DFT results

## K2BaGeO4 (I-4), at 3 GPa
HSE06@PBE results
computed smallest direct gap: 4.985 eV

## GeSi5C6 (P3m1)
DFT-PBEsol results
density: 3.722 g/cm³
mean distance to the nearest neighbour: 1.893 Å
lattice constant a: 3.104 Å
lattice constant c: 15.25 Å
mean distance from the Ge site to its 4 nearest neighbours: 1.940 Å

## NbVW2 (P2/m)
SevenNet-l3i5 (machine-learned potential) results
bulk modulus: 248 GPa

## Ti4CrFe2Pt (R3m)
DFT-PBE results
density: 8.262 g/cm³
mean distance to the nearest neighbour: 2.525 Å
lattice constant a: 4.285 Å
lattice constant c: 20.87 Å
mean distance from the Pt site to its 14 nearest neighbours: 2.821 Å

## Sc6InN7 (Immm), ε_[010] = -4.5%, uniaxial
PET-MAD-S 1.6 (machine-learned potential) results
volume: 11.2 Å³/atom

## LaBiIn2O6 (P-3m1), (0001) plane strained biaxially by -0.8%
PET-OMat-S (machine-learned potential) results
energy relative to the unstrained cell: 1.108 meV/atom
mean in-plane stress, positive in tension: -1.408 GPa

## rock-salt LuS (Fm-3m)
DFT-PBEsol results
energy of formation: -1.95 eV/atom
measured: formation enthalpy = -416.6 kJ/mol (powder, 298 K, Knudsen effusion mass spectrometry with Gibbs-Duhem integration)

## GaInN2 (R-3m)
PET-MAD-S 1.6 (machine-learned potential) results
volume: 11.0 Å³/atom

## Sn3Si7 (R3m), -2.4% biaxial strain in the (0001) plane, other dimensions held
DFT-r2SCAN results
remark: doubtful: the gap is so narrow that the bands may be crossed or inverted
computed band gap: 0.12 eV

## Pb2GeSiO8 (Cmm2), (010) plane strained biaxially by +0.5%
DFT-PBEsol results
energy relative to the unstrained cell: 0.865 meV/atom
mean in-plane stress, positive in tension: 2.387 GPa

## La3Sc2InN6 (P3m1), at the lattice parameters of Y3Sc2InN6
DFT (LDA) results
computed band gap: 0.00 eV

## CuPt-ordered Ga2PAs, at the lattice parameters of Al2PAs
GFN1-xTB (tight binding) results
lowest optical phonon at the zone centre (negative if imaginary): 50.11 cm⁻¹

## Nb2CN (Pmc21), at 4.5 GPa
DFT (LDA) results
density of states within about 0.2 eV of the Fermi level: 0.620 states/eV per atom

## MgZn5O6 (P3m1), (10-10) plane strained biaxially by -3%
DFT-PBEsol results
volume: 11.5 Å³/atom

## rock-salt lanthanum mononitride, (001) plane strained biaxially by +2%
PBEsol+SOC results
energy relative to the unstrained cell: 9.686 meV/atom
mean in-plane stress, positive in tension: 4.307 GPa

## Cu2AlGaO4 (P312)
DFT-PBEsol results
remark: doubtful
hole mass (harmonic mean over directions): 3.889 m_e

## Cs2BaPbCl6 (P4/mmm), at 6 GPa
DFT-PBE results
computed band gap: 2.30 eV

## TlSbTi2O6 (Amm2)
DFT-PBEsol results
volume: 12.6 Å³/atom

## AgCuIn2Se2S2 (P-4), (100) plane strained biaxially by -0.8%
DFT-PBE results
lattice constant c: 11.64 Å
density: 5.158 g/cm³
mean distance to the nearest neighbour: 2.454 Å
shortest distance from Se to its first shell of neighbours: 2.472 Å
longest distance from Se to its first shell of neighbours: 2.640 Å
strain normal to the (100) plane: 1.096 %

## Cu3In (Pm-3m), at the lattice parameters of Ag3In
DFT-PBEsol results
mean distance to the nearest neighbour: 2.927 Å
mean distance from the Cu site to its 12 nearest neighbours: 2.927 Å

## Co2NiSi6 (Immm), at 8 GPa
DFT-PBE results
density of states within about 0.2 eV of the Fermi level: 0.207 states/eV per atom

## Ta5HfC6 (P-3m1)
PET-MAD-S 1.6 (machine-learned potential) results
volume: 11.3 Å³/atom

## La2TiInO6 (P4/mmm)
SevenNet-0 (machine-learned potential) results
energy of formation: -2.73 eV/atom

## SrBiCuS3 (Cmcm)
DFT-PBE results
remark: doubtful
mean electron mass: 0.37 m_e